{"formula": "Cd2ZnSe3", "sg": "P3m1", "case": "In substituting for Cd (site 2 of 2), 1 in 8", "xc": "GGA-PBEsol", "theoretical maximum bandgap in the neighbourhood of the Fermi energy [eV]": 0.413, "theoretical gap between the highest occupied and lowest unoccupied levels [eV]": 0.000, "lab value": "undoped Cd2ZnSe3 (alloy, P63mc): band gap = 1.99 eV (295 K, photoluminescence)"}
{"formula": "Zn3S2Se", "sg": "P63mc, #186", "case": "neutral Zn interstitial, calculated in a cell of 48 atoms", "xc": "DD-r2SCANH", "remark": "doubtful", "theoretical maximum bandgap in the neighbourhood of the Fermi energy [eV]": 1.222}
{"formula": "silver lanthanum molybdate (LaAgMo2O8)", "sg": "I-4, #82", "case": "W atom occupying a Mo lattice site (site 1 of 2), 10% W doping", "xc": "DD-r2SCANH", "theoretical maximum bandgap in the neighbourhood of the Fermi energy [eV]": 5.138, "theoretical gap between the highest occupied and lowest unoccupied levels [eV]": 5.138}
{"formula": "AgZrPO5", "sg": "C2/c, #15", "case": "Ge atom occupying a P lattice site, site fraction 1/4", "xc": "r²SCAN", "theoretical maximum bandgap in the neighbourhood of the Fermi energy [eV]": 2.995, "theoretical gap between the highest occupied and lowest unoccupied levels [eV]": 0.126}
{"formula": "CsRbAg2HfSe4", "sg": "P2, #3", "case": "Sc atom occupying a Hf lattice site, site fraction 1/4", "xc": "DFT-LDA", "theoretical maximum bandgap in the neighbourhood of the Fermi energy [eV]": 1.585, "theoretical gap between the highest occupied and lowest unoccupied levels [eV]": 0.000}
{"formula": "H2CuSe2O6", "sg": "P21/c, #14", "xc": "r²SCAN", "remark": "not the ground state", "theoretical maximum bandgap in the neighbourhood of the Fermi energy [eV]": 1.823, "theoretical gap between the highest occupied and lowest unoccupied levels [eV]": 1.240}
{"formula": "CsMg2Cd2As3", "sg": "Pmmm, #47", "case": "neutral antisite Cd on the As sublattice (8-fold site), calculated in a cell of 32 atoms", "xc": "HSE", "theoretical maximum bandgap in the neighbourhood of the Fermi energy [eV]": 0.281, "theoretical gap between the highest occupied and lowest unoccupied levels [eV]": 0.000}
{"formula": "HgRhF6", "sg": "R-3, #148", "xc": "PBE0", "remark": "doubtful", "theoretical maximum bandgap in the neighbourhood of the Fermi energy [eV]": 2.849}
{"formula": "ordered AlP0.25Sb0.75", "sg": "R3m, #160", "case": "neutral Sb vacancy defect (site 3 of 3), calculated in a cell of 32 atoms", "xc": "HSE", "theoretical maximum bandgap in the neighbourhood of the Fermi energy [eV]": 0.352, "theoretical gap between the highest occupied and lowest unoccupied levels [eV]": 0.000}
{"formula": "Lu3TaO7", "sg": "C2221, #20", "case": "Ti atom occupying a Lu lattice site (7-fold site), site fraction 1/12", "xc": "DD-RSH-CAM", "theoretical maximum bandgap in the neighbourhood of the Fermi energy [eV]": 4.688, "theoretical gap between the highest occupied and lowest unoccupied levels [eV]": 4.688, "total spin magnetic moment of the cell [Bohr magnetons]": 1, "largest local spin magnetic moment μ_spin [Bohr magnetons]": 0.765}
{"formula": "orthorhombic digallium triselenide", "case": "neutral Se interstitial, calculated in a cell of 45 atoms", "xc": "HSE", "theoretical maximum bandgap in the neighbourhood of the Fermi energy [eV]": 1.070, "theoretical gap between the highest occupied and lowest unoccupied levels [eV]": 1.070, "lab value": "undoped Ga2Se3 (phase not stated): band gap = 1.98 eV"}
{"formula": "In3AlSb4", "sg": "Pm", "case": "neutral In-on-Al antisite, 32-atom cell", "xc": "r²SCAN", "theoretical maximum bandgap in the neighbourhood of the Fermi energy [eV]": 0.430, "theoretical gap between the highest occupied and lowest unoccupied levels [eV]": 0.430}
{"formula": "Cd5Zn2S6Se", "sg": "R3m, #160", "case": "neutral S vacancy defect (site 3 of 6), calculated in a cell of 42 atoms", "xc": "HSE", "theoretical maximum bandgap in the neighbourhood of the Fermi energy [eV]": 2.111, "theoretical gap between the highest occupied and lowest unoccupied levels [eV]": 2.111}
{"formula": "ordered Cs2S0.5Se0.5", "sg": "R-3m, #166", "case": "P atom occupying a S lattice site, site fraction 1/4", "xc": "GGA-PBEsol", "remark": "doubtful", "theoretical maximum bandgap in the neighbourhood of the Fermi energy [eV]": 1.044}
{"formula": "GaAl3PAs3", "sg": "Pmm2", "xc": "HSE", "theoretical maximum bandgap in the neighbourhood of the Fermi energy [eV]": 2.005, "theoretical gap between the highest occupied and lowest unoccupied levels [eV]": 2.005}
{"formula": "Rb2NaTlF6", "sg": "Fm-3m", "case": "Pb substituting for Tl, 1 in 4", "xc": "HSE12s", "remark": "doubtful", "theoretical maximum bandgap in the neighbourhood of the Fermi energy [eV]": 3.356}